{"compound": "ZrVS2Se2", "space_group": "P-3m1, no. 164", "system": "phosphorus incorporated on the sulfur sublattice (P(S)), 1-in-8 replacement", "method": "r²SCAN+D3(BJ)", "mean distance from the doped site to its 3 nearest neighbours [Å]": 2.566}
{"compound": "Fe3Ga2", "space_group": "R-3m, no. 166", "method": "DFT (PBEsol)", "lowest optical phonon at the zone centre (negative if imaginary) [cm⁻¹]": 160.3}
{"compound": "Sc4Os7Ge6", "space_group": "Im-3m, no. 229", "system": "magnesium incorporated on the scandium sublattice (Mg(Sc)), 1-in-8 replacement", "method": "MACE-MPA-0 (machine-learned potential)", "substitution energy [eV]": 1.76}
{"compound": "PtPdF5", "space_group": "C2/c", "method": "PBEsol+DMFT", "largest lasting moment of a d shell in the paramagnet [μB]": 1.562, "largest instantaneous moment of a d shell [μB]": 1.705}
{"compound": "α-TeO2", "space_group": "P41212", "system": "(101) surface, 4.1 Å film", "method": "HISS", "computed smallest direct gap [eV]": 3.675, "experiment": "bulk TeO2 (alpha-TeO2 (paratellurite), P41212): smallest direct gap = 3.79 eV (powder, diffuse reflectance spectroscopy)"}
{"compound": "MgZn7S4Se4", "space_group": "P1, no. 1", "system": "neutral selenium-site vacancy (V(Se)) (site 2 of 4), 32-atom supercell, elemental reference states", "method": "HSE06 hybrid DFT", "remark": "doubtful: it includes the strain energy of another functional's geometry", "formation energy [eV]": 3.53}
{"compound": "δ-SrSiO3", "system": "iron incorporated on the silicon sublattice (Fe(Si)) (site 3 of 3), 1-in-6 replacement", "method": "LDA+U", "remark": "doubtful", "computed widest gap near the Fermi level [eV]": 1.484}
{"compound": "Sr2ZnPAs", "space_group": "Cmc21, no. 36", "system": "(100) surface, 4.2-Å-thick slab", "method": "optB88-vdW", "electron affinity [eV]": 2.80}